Simulation summary

1. SiO2 in C2/m, monoclinic: MACE-MPA-0 (machine-learned potential) formation energy -2.69 eV/atom [observed: SiO2 (amorphous, glass): formation enthalpy = -903.49 kJ/mol, or -3.1213 eV/atom]
2. CsCl-type CuSc: PBEsol crystallographic density Dx 5.435 g cm⁻³, mean nearest-neighbour (NN) spacing 2.782 Å, unit-cell parameter a 3.212 Å, average nearest-neighbor distance at the 8-coordinate Sc site 2.782 Å [observed: a = 3.256 Å (diffraction)]
3. Mn2Sc2N3Cl3 in P-6m2, hexagonal: HSEsol largest atomic spin magnetic moment 3.890 μB
4. Al3GaSc2N6 in Cm, monoclinic, -2% biaxial strain in the (100) plane: PBE harmonic average of the effective mass of holes over crystal directions 0.388 m_0, strain energy 13.27 meV atom⁻¹, average in-plane stress (tensile positive) -10.96 GPa
5. TiGeO4 in F-43m, cubic, on the lattice of SiGeO4: PBE0 computed minimum direct energy gap 7.886 eV
6. Hf2SSe3 in P-3m1, trigonal, P-3m1 order with 25% unlike pairs: LDA (remark: doubtful: it includes the strain energy of another functional's geometry) configurational energy (P3m1 ordering taken as zero) 0.041 meV atom⁻¹
7. YGaIn2N4 in Pm, monoclinic, at 6 GPa: optB88-vdW volume per atom 14.9 Å3/atom
8. FeMgK2F6 in C2/m, monoclinic: PBE lowest optical phonon frequency at Γ (imaginary shown as negative) 86.50 cm^-1
9. AlMnY in P4/nmm, tetragonal: PET-OMat-S (machine-learned potential) volume per atom 20.5 Å3/atom
10. SnSi4C5 in R3m, rhombohedral: SevenNet-l3i5+D3(BJ) (machine-learned potential) volume per atom 11.4 Å3/atom
11. AlInN2 in C2, monoclinic: PBEsol average nearest-neighbor distance at the 3-coordinate In site 2.138 Å
12. TaTiVC3 in I4mm, tetragonal, -0.8% biaxial strain in the (001) plane: PET-OMat-S (machine-learned potential) strain energy 2.748 meV atom⁻¹, average in-plane stress (tensile positive) -5.476 GPa
13. Zn2SSe in P-4m2, tetragonal, +2.4% uniaxial strain along [001], other dimensions held: GLLB-SC computed bandgap energy 2.46 eV
14. Na2HgI4 in I-4, on the lattice of Ag2HgI4: PBE0@PBE computed minimum direct energy gap 3.868 eV
15. InGa2B3N6 in P3m1, at 3 GPa: PBE computed minimum direct energy gap 0.604 eV
16. Ni6GeSi5 in Pmm2, orthorhombic: PBE electronic DOS in a window of about ±0.4 eV centered on the Fermi energy 0.282 states/eV per atom
17. GeBi2Sb2Te7 in P-3m1, trigonal: rev-vdW-DF2 volume per atom 32.4 Å3/atom
18. In2Ge2O7 in Fd-3m, cubic, at 6 GPa: r2SCAN unit-cell parameter a 9.674 Å, crystallographic density Dx 7.144 g cm⁻³, mean nearest-neighbour (NN) spacing 1.933 Å
19. AlCuAgPt in Pmmm, orthorhombic, +0.8% uniaxial strain along [010]: r2SCAN volume per atom 14.4 Å3/atom
20. In4Ag6AuNi in Cm, monoclinic, +2% biaxial strain in the (010) plane: PET-OMAD-S (machine-learned potential) strain energy 4.951 meV atom⁻¹, average in-plane stress (tensile positive) 2.155 GPa
21. GeSi3C6 in R3m, rhombohedral: GFN1-xTB (tight binding) electronic DOS in a window of about ±0.2 eV centered on the Fermi energy 0.161 states/eV per atom
22. wurtzite CdS in P63mc, hexagonal: GW (G₀W₀@PBE) computed bandgap energy 2.04 eV [observed: band gap = 2.5 eV (298 K)]
23. Sn2AuPd in P-3m1, trigonal, -1% uniaxial strain along [0001]: PBEsol unit-cell parameter a 4.175 Å, length of lattice vector c 5.534 Å, crystallographic density Dx 10.75 g cm⁻³, mean nearest-neighbour (NN) spacing 2.746 Å, smallest first-neighbour distance of palladium 2.739 Å, d_max from Pd to its first coordination shell 2.767 Å
24. rock-salt GeSe in Fm-3m: rev-vdW-DF2 Hill shear modulus 45.23 GPa, polycrystalline Young's modulus (Hill) 108.3 GPa, total-energy difference E − E_Pnma -1.24 meV atom⁻¹, polycrystalline Poisson's ratio ν (Hill average) 0.197, isotropic aggregate VP 4.620 km s⁻¹, transverse sound velocity vt of the polycrystalline aggregate 2.838 km s⁻¹
25. InLiTe2 in P4/mmm, tetragonal: PBEsol volume per atom 26.2 Å3/atom
26. InAuNi in P63/mmc, hexagonal, on the lattice of NiCoIn: PBEsol net spin moment 0.00 Bohr magnetons per atom
27. GaCsOSe in Pmm2, orthorhombic, at 1 GPa: LDA volume per atom 23.9 Å3/atom
28. HfSi3C2Ge2 in P3m1, trigonal: PBEsol unit-cell parameter a 3.106 Å, length of lattice vector c 13.98 Å, crystallographic density Dx 6.140 g cm⁻³, mean nearest-neighbour (NN) spacing 2.126 Å
29. CdMg3S2Te2 in Cmm2: SevenNet-0 (machine-learned potential) (remark: without LO-TO splitting) maximum zone-center phonon frequency (no LO-TO splitting) 285 cm^-1
30. Cs2Mn2Sb2O7 in Imm2: PBE+U computed k-mesh bandgap (can be wider than the actual bandgap, values under 0.1 eV given as 0) 0.00 eV
31. β-MoGe2 in I4/mmm: PW91 volume per atom 15.5 Å3/atom [observed: MoGe2 (Pnma): volume = 15.65 Å³/atom (diffraction)]
32. Ga2YN3 in P21/m, monoclinic: LDA harmonic average of the effective mass of holes over crystal directions 0.842 m_0